First-principles data

At the MACE-MPA-0 (machine-learned potential) level, Al4 Co5 Ge1 (space group P4/mmm) (+1% [001] uniaxial strain) shows a lowest optical phonon at the zone centre (negative if imaginary) of 91.81 cm⁻¹.
At the DFT-PBEsol level, Cu1 In1 Pd2 (space group P4/mmm) shows a volume of 15 Å³ per atom.
At the vdW-DF2 level, CIN (space group R3m) (at 2 GPa) shows a volume of 24 Å³ per atom.
According to MACE-MPA-0 (machine-learned potential), Au6InSn (space group P-6m2) has a lowest optical phonon at the zone centre (negative if imaginary) of 22.19 cm⁻¹.
According to DFT (LDA), CoCu5 (space group P4/mmm) (on the lattice of CoPt5) has a density of states within about 0.2 eV of the Fermi level of 0.794 states/eV per atom, a spin polarisation near the Fermi level of -56.32 % and a largest spin moment on one atom of 1.773 μB.
At the r2SCAN+D3(BJ) level, Se1 Te5 Ti3 (space group R3) (remark: without LO-TO splitting) shows a highest zone-center phonon of 278 cm⁻¹.
According to DFT-PBEsol, Nb1 Pd2 (space group C2/m) has a lattice constant a of 4.810 Å, a lattice constant b of 8.348 Å, a lattice constant c of 2.806 Å, a density of 11.09 g/cm³, a mean distance to the nearest neighbour of 2.777 Å and a mean distance from Pd to its 12 nearest neighbours of 2.784 Å.
At the r2SCAN+rVV10+SOC level, Mo2 S1 Se1 Te2 (space group R3m) (ε_biax = +1.2% in the (0001) plane) shows a calculated band gap of 0.3 eV.
According to DFT-r2SCAN, Au1 Ge1 La1 (space group P-6m2) has a volume of 24 Å³ per atom. In experiments on Au1 Ge1 La1 (P63mc), the volume is 23.45 Å³/atom (diffraction).
At the DFT-PBEsol level, Mg1 S2 Te2 Zn3 (space group R3m) shows a volume of 24 Å³ per atom.
At the GAM level, Ni2 Si2 Zr1 (space group I4/mmm) (ε_biax = -2.25% in the (110) plane, all other strains zero) (remark: without LO-TO splitting) shows a highest zone-center phonon of 615 cm⁻¹.
According to r2SCAN+D3(BJ), S2 Se4 Sn3 (space group P3m1) has an electron effective mass of 0.37 electron masses.
At the rSCAN level, Al3 Co2 (space group I4/mmm) shows a magnetic moment of 0.2 μB per atom.
At the DFT-PBEsol level, Ga1 P1 Ru2 (space group P4/mmm) (lattice parameters set to Ru2AlP values) shows a density of states within about 0.2 eV of the Fermi level of 0.195 states/eV per atom, a mean Fermi velocity of 7.875 10⁵ m/s, a Drude plasma energy (mean over directions) of 6.306 eV, a Drude plasma energy (in the basal plane) of 6.730 eV, a Drude plasma energy (along c) of 5.359 eV and a resistivity times mean free path, ρλ (mean over directions) of 12.18 10⁻¹⁶ Ω m².
At the PET-OMAD-S (machine-learned potential) level, silicon (Si) (space group Pbam) shows a volume of 21 Å³ per atom. In the lab, Si (Fd-3m) shows a volume of 20.02 Å³/atom (diffraction).
At the DFT-PBEsol level, O4 Pt1 Sn1 (space group I4_1md) (remark: doubtful) shows a mean electronic relative permittivity of 7.589 and a long-wavelength refractive index (mean over directions) of 2.755.